Computed values

crystal  space group  system  theory  remark  result  measured
C6H9N3S2  P21  -  HSE06+D3(BJ)  -  calculated smallest direct gap 2.620 eV; hole mass (harmonic mean over directions) 2.017 m_e  -
C₆H₄N₂O₄  P2₁/c  -  HSE06+D3  -  calculated smallest direct gap 3.615 eV  -
Ba₂BiO₆Ta  R3̄  shear strain of +2.4% between the [11̄00] and [0001] directions  PBEsol  -  calculated smallest direct gap 2.446 eV  Ba2BiO6Ta (R-3): band gap 3.2 eV (film, 40 nm, optical absorption)
SSe₉Sn₅  P3m1  -  HSE06+D3(BJ)  -  calculated smallest direct gap 1.604 eV  -
Ga5Al3Se7S  P3m1  at 1.5 GPa  HSE06+D3  -  calculated smallest direct gap 1.833 eV; hole mass (harmonic mean over directions) 0.485 m_e  -
BaCu2S2  I4/mmm  -  vdW-DF-cx  -  calculated smallest direct gap 0.446 eV  BaCu2S2 (α, Pnma): band gap 2.3 eV
Hf2SnSe6  C2/m  +5.4% shear strain between [010] and [100]  mTASK  -  calculated smallest direct gap 1.584 eV  -
O₈ScTe₂Tl  P3̄m1  -  DD-RSH-CAM  -  calculated smallest direct gap 6.189 eV  -
S₄SiZr  I4₁/amd  1 GPa  PBEsol0  -  calculated smallest direct gap 3.382 eV  -
Cd₂SSe₃Zn₂  P3m1  -  HSE06  -  calculated smallest direct gap 1.967 eV  -
AlAsGa₂P₂  C222₁  -  SCAN  -  calculated smallest direct gap 1.742 eV  -
GePb₄Se₄Te  R3m  -  HSE06  -  calculated smallest direct gap 0.661 eV  -
C₆H₉NO₄S  P2₁/c  -  HSEsol  -  calculated smallest direct gap 4.903 eV  -
Bi₂CuNaO₂S₂  P4̄m2  -  GW (G0W0 from r²SCAN)  -  calculated smallest direct gap 1.440 eV; median energy of the optical transitions 5.213 eV  -
O₆Sb₂W  C2/m  -  HSE06  -  calculated smallest direct gap 2.302 eV  O6Sb2W (P-1): band gap 2.42 eV (nanostructure, UV-vis absorption edge of a suspension)
Ag₆AsO₈P  R3  biaxially strained by -4.5% in the (101̄0) plane, cell otherwise fixed  GW (G0W0 from PBE)  -  calculated smallest direct gap 1.469 eV  -
sulfur trioxide (SO₃)  P2₁/c  +1% (001) biaxial strain  HSE06+D3(BJ)  -  calculated smallest direct gap 7.555 eV; median energy of the optical transitions 13.14 eV  -
Ag₃AlGa₂S₆  P31c  +2.4% strain applied along the [112̄0] axis  B1WC  -  calculated smallest direct gap 2.260 eV  -
NbO₇Y₃  Cmcm  +2.4% (001) biaxial strain  PBE0  -  calculated smallest direct gap 5.395 eV  -
Hf2WS2Se4  P3m1  -1.2% uniaxial strain along [1-100]  HSE06  -  calculated smallest direct gap 1.134 eV  -
AgSe₂Y  R3̄m  with the lattice vectors of ScAgSe₂  r2SCAN  -  calculated smallest direct gap 2.111 eV  -
GaH₆Li₃  C2/m  -  HSE06  -  calculated smallest direct gap 3.376 eV  -
gallium oxide (Ga₂O₃)  Pnma  +0.75% strain applied along the [100] axis  TPSSh  -  calculated smallest direct gap 2.768 eV  unstrained Ga2O3 (β, C2/m): smallest direct gap 4.9 eV (ARPES)
P₂Te₃  C2/m  -  HSE06+D3(BJ)  doubtful  calculated smallest direct gap 0.603 eV  -
Bi₄SiTe₇  P3̄m1  +0.75% (0001) biaxial strain  HSE06  -  calculated smallest direct gap 0.868 eV  -
CdP2  Pna21  +1% biaxial strain in the (100) plane  HSE12  -  calculated smallest direct gap 2.575 eV  unstrained CdP2 (P43212): band gap 2.02 eV (single crystal, 293 K)
Te2PtS6  C2/m  +0.75% uniaxial strain along [010]  HSE06+D3  -  calculated smallest direct gap 1.514 eV; energy relative to the unstrained cell 0.420 meV/atom; uniaxial stress, positive in tension 0.847 GPa  -
lead zirconate (PbZrO₃)  P2₁/m  -  vdW-DF3-opt2  -  calculated smallest direct gap 3.083 eV  -
Ca₂Sb₂SeSr₂  I4/mmm  -  TASK  -  calculated smallest direct gap 2.049 eV  -
C₄GaLiN₄  P4̄3m  -  DD-RSH-CAM  -  calculated smallest direct gap 11.08 eV  -
Cl₆Na₂SnZn  R3  -  DD-r²SCANH  -  calculated smallest direct gap 5.115 eV  -
TeBr  P-1  -  HSE06@PBE  -  calculated smallest direct gap 1.559 eV  -